* Ta2O5 (Pmmn): r²SCAN cell volume per atom 14 Å3/atom [expt.: Ta2O5 (Pmmm): volume = 12.73 Å³/atom (diffraction)]
* 1T-TaS₂: r²SCAN theoretical VBM–CBM gap 0.0 eV
* Mg₁₀GeBi (C2), at p = 4.5 GPa: GGA-PBE cell parameter a 10.65 Å, b-axis length 5.320 Å, unit-cell edge length c 9.279 Å, density 3.479 g cm⁻³, mean distance to the closest neighbouring atom 2.998 Å, shortest center-to-vertex distance in the Ge coordination polyhedron 2.971 Å
* NbVO₅ (Cm): HSE theoretical VBM–CBM gap 3.1 eV
* GdLaNi₄ (F-43m), constrained to the GdLaPt₄ lattice: GGA-PBEsol total magnetic moment per atom 1.2 Bohr magnetons per atom
* PtNiAl₃ (P3m1), at p = 12 GPa: r²SCAN cell parameter a 4.014 Å, unit-cell edge length c 4.948 Å, density 8.051 g cm⁻³, mean distance to the closest neighbouring atom 2.412 Å, shortest center-to-vertex distance in the Pt coordination polyhedron 2.444 Å, longest Pt–neighbour distance in the first coordination sphere 2.782 Å
* RuIn3 (P42/mnm), +1.2% biaxial strain in the (001) plane: GGA-PBEsol cell volume per atom 22 Å3/atom
* Pb₃Si₂C (I-4m2): PW91 E_f 0.9 eV atom⁻¹
* NaSbSe₂ (R-3m): GGA-PBEsol bulk modulus 40 GPa
* WRu₃ (Pm-3m): GGA-PBEsol bulk modulus 343 GPa
* ordered AlP₀.₂₅As₀.₇₅ (Pmm2): GGA-PBEsol shear sound speed (polycrystalline) 3.479 km/s, θD from the mean sound velocity 409.7 K
* ScIn₂GaO₆ (P-6m2): GW (G0W0@PBE) theoretical VBM–CBM gap 2.9 eV
* monoclinic HfO₂ (P2₁/c): GGA-PBEsol (remark: doubtful: it includes the strain energy of another functional's geometry) energy relative to the fluorite phase -69.53 meV atom⁻¹
* ordered Ta₁.₅Nb₀.₅O₅ (Pmm2), +1.5% uniaxial deformation along [001]: r²SCAN longest Ta–neighbour distance in the first coordination sphere 2.340 Å, ⟨ε⊥⟩ -0.498 %
* MgPbO₃ (R3c): MACE-MPA-0 (machine-learned potential) arithmetic mean of the Voigt and Reuss shear moduli 64.32 GPa, polycrystalline Young's modulus (Hill) 164.2 GPa, C11 223.4 GPa, C12 93.50 GPa, C13 73.87 GPa, C33 181.3 GPa
* HfWCSi (R3m): GGA-PBEsol E_f -0.4 eV atom⁻¹
* TmFe₄C₄ (P4₂/nmc): GGA-PBE cell volume per atom 9 Å3/atom
* ZrWO₅ (I4mm): RPBE (remark: doubtful) direction-averaged hole mass mh (harmonic mean) 1.640 mₑ
* Cd₅HgTe₆ (P3m1): MACE-MPA-0 (machine-learned potential) bulk modulus 33 GPa
* NbTiN₂ (P3m1): PET-OMat-S (machine-learned potential) E_f -1.1 eV atom⁻¹
* ordered In₀.₅Ga₀.₅N (P3m1), biaxially strained by +1% in the (0001) plane: GW (G0W0@PBE) theoretical VBM–CBM gap 0.5 eV [expt.: In0.5Ga0.5N (alloy, wurtzite, P63mc): band gap = 1.75 eV (film, 295 K, optical absorption)]
* Ga₂AlN₃ (Cm), biaxially strained by +0.75% in the (001) plane: GGA-PBEsol conduction-band effective mass 0.21 mₑ
* SnIn2Se4 (I-4m2): GGA-PBEsol E_f -0.4 eV atom⁻¹
* CdSnP₂ (R3m), -2.4% uniaxial deformation along [1-100]: GGA-PBEsol cell parameter a 4.108 Å, unit-cell edge length c 20.27 Å, density 4.837 g cm⁻³, mean distance to the closest neighbouring atom 2.492 Å, shortest center-to-vertex distance in the Cd coordination polyhedron 2.478 Å, longest Cd–neighbour distance in the first coordination sphere 2.623 Å [expt.: unstrained CdSnP2 (chalcopyrite, I-42d): density = 4.86 g/cm³ (from lattice constants)]
* KZnCO₃F (P-6m2): SevenNet-l3i5 (machine-learned potential) cell volume per atom 13 Å3/atom [expt.: KZnCO3F (P-6c2): volume = 13.02 Å³/atom (293 K, diffraction)]
* InAl4P5 (R3m): GGA-PBEsol static dielectric constant ε0 11
* Sr₂HfMnO₆ (P4/mmm), -2% uniaxial deformation along [001]: GGA-PBEsol (remark: not the ground state) largest local spin magnetic moment μ_spin 2.772 Bohr magnetons
* LiMgAuSn (F-43m): GGA-PBE bulk modulus 67 GPa
* GeSn2C3 (P3m1): r2SCAN+rVV10 (remark: doubtful: it includes the strain energy of another functional's geometry) E_f 1.1 eV atom⁻¹
* β-GaS (P63/mmc): r2SCAN+D3(BJ) cell volume per atom 21 Å3/atom [expt.: volume = 21.57 Å³/atom (diffraction)]
* NbCo (Pm-3m), +1% uniaxial deformation along [111]: rSCAN total magnetic moment per atom 0.0 Bohr magnetons per atom
* Si5C3Ge2 (R3m): GGA-PBEsol cell volume per atom 14 Å3/atom